Computed values

When Rh2O3(II)-type In2O3 (+1.5% biaxial strain in the (010) plane) is calculated with GGA-PBEsol, the volume is 12.5 Å³/atom. Measurements on unstrained In2O3 (R-3c) find a volume of 12.61 Å³/atom (diffraction).
We ran BLYP on Pb2CdSnS4 (R3m) and found that its volume is 27.5 Å³/atom.
When AgBa2P (R-3m, rhombohedral) is calculated with r²SCAN, the volume is 38.6 Å³/atom.
When MgCd3Te4 (P-4m2, tetragonal) is calculated with PET-OMAD-S (machine-learned potential), the volume is 34.0 Å³/atom.
When GaMg2Si (Amm2, orthorhombic) (-2.25% uniaxial strain along [100]) is calculated with TM, the volume is 18.4 Å³/atom.
We ran GGA-PBEsol on MgPb2SnTeS3 (Pm) and found that its volume is 25.5 Å³/atom.
We ran HSE06 on Ni2ReTi3 (P4/mmm, tetragonal) (+1.5% uniaxial strain along [100]) and found that its volume is 14.0 Å³/atom.
We ran r²SCAN on MgLaBa10 (I4/mmm, tetragonal) and found that its volume is 57.7 Å³/atom.
We ran WC on 2H-CuYO2 (P6_3/mmc, hexagonal) and found that its volume is 15.1 Å³/atom.
We ran HSE06 on Ga2ZnMgBa (F222, orthorhombic) and found that its volume is 24.2 Å³/atom.
We ran LDA on Al2LiNaSe4 (I-4, tetragonal) and found that its volume is 23.9 Å³/atom.
When PdCs2Se2 (Immm, orthorhombic) is calculated with r²SCAN, the volume is 32.7 Å³/atom.
When Ac4N2O3 (C2/m) is calculated with TM, the volume is 21.4 Å³/atom.
We ran LDA on Zr2HfS4Se2 (P-3m1, trigonal) and found that its volume is 21.8 Å³/atom.
When AgCu2Ir3Sc6 (Immm, orthorhombic) is calculated with r²SCAN, the volume is 17.1 Å³/atom.
When Ir2ZnAl (I4/mmm) is calculated with GGA-PBEsol, the volume is 13.3 Å³/atom.
We ran r²SCAN on Mo2N (Pmmn, orthorhombic) and found that its volume is 12.0 Å³/atom. Experiment gives Mo2N (I41/amd) a volume of 11.76 Å³/atom (diffraction).
When PbInTlBr2I2 (Cm, monoclinic) is calculated with PET-MAD-S 1.6 (machine-learned potential), the volume is 39.2 Å³/atom.
We ran r2SCAN+D4 on Bi2TlAg3O6 (C2/m, monoclinic) and found that its volume is 17.5 Å³/atom.
When SnS2 (Pna2_1, orthorhombic) is calculated with LDA, the volume is 25.2 Å³/atom.
We ran GGA-PBEsol on Mo3FeLa2C4 (C222, orthorhombic) and found that its volume is 14.4 Å³/atom.
We ran optPBE-vdW on SnFeMnTa (F-43m, cubic) and found that its volume is 14.6 Å³/atom.
When pyrite-type PtO2 is calculated with LDA, the volume is 9.5 Å³/atom.
When Zn3Au4Ti (P4/mmm, tetragonal) is calculated with N12, the volume is 15.9 Å³/atom.
We ran SevenNet-0 (machine-learned potential) on Sn2Sc6O (Fm-3m, cubic) and found that its volume is 20.1 Å³/atom.
We ran r²SCAN on ZrNbSb (I4/mmm) (-1% biaxial strain in the (100) plane) and found that its volume is 21.1 Å³/atom.
We ran PET-OMat-S (machine-learned potential) on InAu3Sb2 (I4/mmm, tetragonal) and found that its volume is 23.9 Å³/atom.
When Pt2YLa (Amm2, orthorhombic) is calculated with SevenNet-0 (machine-learned potential), the volume is 24.0 Å³/atom.
When PdNiCa (Imma, orthorhombic) is calculated with r²SCAN, the volume is 16.9 Å³/atom.
When YBa3 (P-6m2, hexagonal) is calculated with HISS, the volume is 54.2 Å³/atom.
We ran rMS-RPBEl on Ga4NP2Bi (R3m, rhombohedral) and found that its volume is 20.9 Å³/atom.
We ran r²SCAN on CsKPdCl4 (Pmmm) (+1.5% biaxial strain in the (001) plane) and found that its volume is 34.1 Å³/atom.